Simulation summary

DFT-PBEsol run on alpha-Li3N, +1% isotropic strain within the (0001) plane finished: volume = 11.0 Å³/atom [experiment: unstrained Li3N (P6/mmm): volume = 11.36 Å³/atom (diffraction)]
SevenNet-l3i5 (machine-learned potential) run on Hf2N2O in I4/mmm finished: volume = 17.4 Å³/atom
DFT (r2SCAN) run on WC-type NbN, -1.6% isotropic strain within the (0001) plane finished: volume = 10.6 Å³/atom [experiment: unstrained NbN (P-6m2): volume = 10.44 Å³/atom (diffraction)]
DFT (r2SCAN) run on TaSiCSn in Cm, at 0.5 GPa finished: volume = 16.8 Å³/atom
DFT (LDA) run on RuO4 in C2/c, -1.5% isotropic strain within the (100) plane finished: volume = 12.7 Å³/atom
DFT-PBE run on CuZnO2 in P-4m2 finished: volume = 12.0 Å³/atom
AM05 run on TiMoRu2 in P4/mmm finished: volume = 14.2 Å³/atom
r²SCAN+D4 run on Ga4TeSeS2 in P3m1 finished: volume = 24.5 Å³/atom